DFT-PBEsol run on Al3Cu2 (I4/mmm), at a pressure of 4 GPa finished: average volume per atom = 13.5 Å3/atom
DFT-r2SCAN run on CaMgGe (P4/nmm) finished: average volume per atom = 23.6 Å3/atom
DFT-PBEsol run on In2Ga2BN5 (I-4m2) finished: average volume per atom = 11.5 Å3/atom
r2SCAN+D3(BJ) run on Zr3S5Te (P3m1), -1.5% [11-20] uniaxial strain finished: average volume per atom = 23.8 Å3/atom
PET-OMat-S (machine-learned potential) run on Hf2Pd3Ag (P4mm) finished: average volume per atom = 17.5 Å3/atom
HISS run on RhBiSe (P213) finished: average volume per atom = 20.7 Å3/atom
MACE-MPA-0 (machine-learned potential) run on orthorhombic-I hafnium dioxide (Pbca) finished: average volume per atom = 11.2 Å3/atom; vs experiment: volume = 11.04 Å³/atom (diffraction)
DFT-r2SCAN run on NbVW (P-3m1) finished: average volume per atom = 15.7 Å3/atom
vdW-DF2 run on Sr2Mn2OS2F2 (I4/mmm) finished: average volume per atom = 18.0 Å3/atom
DFT-PBEsol run on SrMgSb (I4/mmm) finished: average volume per atom = 28.8 Å3/atom
vdW-DF-cx run on KLiMgSe2 (I-4m2) finished: average volume per atom = 25.4 Å3/atom
DFT-PBEsol run on YTiNi4Ga2 (P-6m2) finished: average volume per atom = 14.3 Å3/atom
revTPSS run on InGaAsSb (Pmm2) finished: average volume per atom = 28.7 Å3/atom
DFT-r2SCAN run on HgPb2Sn3Te6 (C2/m) finished: average volume per atom = 32.5 Å3/atom
r2SCAN+D3(BJ)-ATM run on MgScAu2Si2 (P-6m2) finished: average volume per atom = 17.3 Å3/atom
DFT-r2SCAN run on vacancy-ordered double perovskite Rb2PtCl6 (Fm-3m) finished: average volume per atom = 27.6 Å3/atom; vs experiment: volume = 26.81 Å³/atom (diffraction)